DFT results

HSE06 predicts that the (001) surface of La2PtPd2 [Immm] (8.0 Å film) has a calculated bandgap energy of 0.00 eV.
r2SCAN predicts that a (10-10)-oriented Mg₃Rh₂RuSn₃ surface [P-62m] (13.0 Å slab) has a surface energy γ of 1.32 J m⁻².
r2SCAN predicts that a film, in (10-11) orientation, of PtRh (around 9 Å thick, {533} surface in the parent cubic setting, substitutional Ni on the outermost Pt sites) (remark: doubtful) has a vacuum work function of 4.88 eV.
PBEsol gives a substitutional Cr impurity at the Pd site in pyrite-type palladium diselenide (1-in-8 replacement) an electronic density of states near the Fermi level (within about 0.4 eV) of 0.592 states/eV per atom, a near-EF spin polarization of -1.17 %, a total magnetization of the cell of 0.277 Bohr magnetons and a maximum atom-resolved spin moment of 0.458 Bohr magnetons.
TASK predicts that scheelite-type barium molybdate(VI) [I4₁/a] has a calculated maximum bandgap in the neighbourhood of the Fermi energy of 4.995 eV and a calculated HOMO-LUMO energy gap ΔEHL of 4.995 eV. In the lab, it shows an optical gap of 4.47 eV (scheelite, powder, ball-milled 30 min at 850 rpm, crystallite size 27 nm, UV-Vis absorption).
HSE06 gives a (010) slab of La₂CoMnO₆ (lanthanum cobalt manganese oxide) [P2₁/c] (8.1 Å slab) a maximum atom-resolved spin moment of 2.808 Bohr magnetons.
PBEsol+DMFT predicts that a (001) slab of CuTa₂O₆ (copper(II) tantalate) [P-1] (17.8 Å slab) (remark: not the ground state) has a largest screened d-shell local moment in the paramagnetic phase of 0.886 Bohr magnetons and a maximum instantaneous local moment of a d shell of 0.957 Bohr magnetons.
MS-PBEl predicts that Pd substituting for Si in B20 NiSi [P213] (1 in 16) has an electronic density of states near the Fermi level (within about 0.4 eV) of 0.311 states/eV per atom.
optB88-vdW gives a substitutional P impurity at the S site (site 1 of 3) in MoReS₃Te [Pm] (x_P = 16.7%) an electronic density of states near the Fermi level (within about 0.4 eV) of 0.467 states/eV per atom.
r²SCAN+D3(BJ) gives a (11-20)-oriented AlCu₄Pt₃ surface [R3m] (6.8 Å slab) a vacuum work function of 4.72 eV.
HSEsol gives neutral antisite Pb on the K sublattice in CuK₂N₆O₁₂Pb [Fmmm] (44 atoms per supercell) a total magnetization of the cell of 1 Bohr magnetons and a maximum atom-resolved spin moment of 0.659 Bohr magnetons.
rVV10 predicts that a (11-20)-oriented CTiV surface [R3m] (7.5 Å slab) (remark: doubtful: it includes the strain energy of another functional's geometry) has a surface energy γ of 3.15 J m⁻².
LDA gives a sheet of Zr4S7Se [Cm] (3 layers) an average electron effective mass of 0.43 m_0.
HSEsol predicts that SnBr2 [P-3m1] has a calculated lowest direct bandgap of 2.629 eV. Measurements on SnBr2 (Pnma) find a band gap of 3.4 eV (powder, 300 K, diffuse reflectance).
HSEsol predicts that a (11-20)-oriented C₂InNb₄Se surface [P-6m2] (8.1 Å slab) has a calculated bandgap energy of 0.00 eV.
PET-MAD-S 1.6+D3(BJ) (machine-learned potential) predicts that the neutral Al vacancy (site 3 of 3) in Al₅As₆Ga [P2] (24-atom host supercell, chemical potentials taken from the elemental phases) has a formation energy E_f of 4.36 eV.
r2SCAN predicts that HfZn3Al3 [R-3m] has a mean atomic volume of 17.9 Å3/atom.
HSE03 gives a substitutional Au impurity at the Mo site in C11b molybdenum digermanide (1-in-16 replacement) an electronic density of states near the Fermi level (within about 0.4 eV) of 0.170 states/eV per atom.
rVV10 predicts that a (0001) slab of Fe₃Si (triiron silicide) [P6₃/mmc] (6.1 Å slab) has a surface energy γ of 2.07 J m⁻².
BEEF-vdW predicts that a neutral Br interstitial in Cs2NaAsBr6 [Fm-3m] (30-atom cell) has a total magnetization of the cell of 1 Bohr magnetons and a maximum atom-resolved spin moment of 0.409 Bohr magnetons.
HSE06 gives ZrCoGe [Cmc21] (remark: doubtful: the cell isn't fully relaxed) a calculated bandgap energy of 0.00 eV.
PBEsol gives a (11-20)-oriented C₂PSnTa₄ surface [P-6m2] (6.5 Å slab) a vacuum work function of 4.23 eV.
HSEsol predicts that AgO₂Sr [P4/mmm] has an electronic density of states near the Fermi level (within about 0.4 eV) of 0.125 states/eV per atom.
HSE06 gives AsGePZn [I2₁2₁2₁] a calculated maximum bandgap in the neighbourhood of the Fermi energy of 1.633 eV and a calculated HOMO-LUMO energy gap ΔEHL of 1.633 eV.
HSE06 gives a neutral S-on-Se antisite (site 2 of 2) in La4IrSe2S [P2/m] (32-atom cell, from the pure elements) (remark: doubtful: it includes the strain energy of another functional's geometry) a formation energy E_f of -0.05 eV.
PBEsol+D3(BJ) gives a (11-20) film of HgZn2S3 (about 8 Å thick (on the ordered crystal's own axes), with Te for the outermost S) an ionisation energy of 5.56 eV.
PBEsol+DMFT gives CoMoRu₂ [P-6m2] a largest screened d-shell local moment in the paramagnetic phase of 0.781 Bohr magnetons, a maximum instantaneous local moment of a d shell of 1.761 Bohr magnetons and a mass enhancement m*/m of 1.725.
PBEsol predicts that a (001)-oriented γ-manganese(IV) oxide surface [C2/m] (15.0 Å slab) (remark: not the ground state) has a surface energy γ of 0.80 J m⁻².
vdW-DF-cx gives a (110)-oriented K₃Sb₂ surface [C2/c] (19.3 Å slab) a vacuum work function of 1.40 eV.
LDA gives Ge substituting for Sb in Sc2SbO2 [I4/mmm] (1 in 5) (remark: doubtful: it includes the strain energy of another functional's geometry) an energy of substitution of 0.88 eV.
MACE-MPA-0+D3(BJ) (machine-learned potential) gives Ag₂CdGeSe₂Te₂ [Fmm2] a modulus of rigidity (Hill average) of 5.23 GPa, an E_Hill of 15.09 GPa, a Poisson's ratio (Hill) of 0.443, a polycrystalline longitudinal sound velocity of 2.951 km/s, a speed of sound (shear waves, polycrystal) of 0.944 km/s and a Debye temperature (elastic) of 104.4 K.
r2SCAN gives the (110) surface of CsRb4Br5 [I4/mmm] (13.9 Å film) a surface energy γ of 0.11 J m⁻².